DFT results

hexagonal InGaO3 by SevenNet-l3i5 (machine-learned potential) => mean atomic volume 12.0 Å^3/atom [measured: volume = 11.42 Å³/atom (diffraction)]